We ran r2SCAN on Nb2CN (Pmm2) (+1% biaxial strain in the (100) plane) and found that its calculated band gap E_g is 0.00 eV.

We ran LDA on HfN (P63/mmc) (-3% biaxial strain in the (0001) plane) and found that its calculated band gap E_g is 0.00 eV. In the lab, unstrained HfN (Fm-3m) shows a band gap of 0 eV (a metal, no gap).

We ran r2SCAN on MoRu2IrO8 (No. 44) (at 10 gigapascals) and found that its calculated band gap E_g is 0.00 eV.

We ran PBE0@PBE on w-BN (P63mc) (-1% uniaxial strain along [0001]) and found that its calculated band gap E_g is 7.28 eV. Experimentally, unstrained BN (hexagonal, P63/mmc) has a band gap of 6.4 eV (approximate).

When Zn3S2Te (No. 156) ((0001) plane strained biaxially by +1%) is calculated with PBEsol, the calculated band gap E_g is 0.36 eV.

When ordered Sn0.25Ge0.75 (No. 156) is calculated with PBEsol+SOC, the calculated band gap E_g is 0.00 eV.

We ran SCAN on K2ZrWO6 (No. 123) ((100) plane strained biaxially by -2.4%) and found that its calculated band gap E_g is 0.00 eV.

We ran PBEsol0 on WMoS4 (P-6m2) (at 3 GPa) and found that its calculated band gap E_g is 1.80 eV. When WMoS4 (alloy, P63/mmc) at ambient pressure is measured, the band gap is 1.4 eV (photoluminescence at ambient conditions).

We ran HSE06@PBE on Zn3TeO6 (No. 146) ((0001) plane strained biaxially by -3.6%) and found that its calculated band gap E_g is 3.19 eV.

When a freestanding sheet of WS2 (uniaxially strained in-plane by +1%, normal to a shortest lattice vector) is calculated with PBEsol, the calculated band gap E_g is 1.89 eV.

We ran LDA on ordered In0.5GaAl0.5S3 (No. 146) and found that its calculated band gap E_g is 1.04 eV.

We ran PBE+D3(BJ) on In2PI (P3m1) (+1.6% biaxial strain in the (0001) plane, other dimensions held) and found that its calculated band gap E_g is 0.00 eV.